HSE06 run on orthorhombic AgCs3O2 [Ibam, No. 72] finished: computed VBM–CBM gap = 2.68 eV
r2SCAN run on orthorhombic ordered Rb0.5K0.5Sr0.75Ca0.25P [Fmm2, No. 42] finished: conduction-band effective mass = 0.29 m₀
r2SCAN run on B2 ruthenium aluminide [Pm-3m, No. 221] finished: electron-phonon resistivity at 300 K = 6.8 μΩ cm; vs observed: resistivity 14.3 μΩ cm (polycrystal, 300 K, van der Pauw)
PBEsol run on HfTaAu [P4/nmm] finished: ρ0λ within the basal plane = 8.555 10⁻¹⁶ Ω m², ρλ figure of merit for c-axis transport = 19.85 10⁻¹⁶ Ω m², Poisson's ratio from the Hill-averaged bulk and shear moduli = 0.323, polycrystalline longitudinal elastic wave velocity vl = 3.963 km/s, transverse acoustic velocity vT in polycrystalline form = 2.025 km/s, Debye temperature derived from elastic moduli = 255.8 K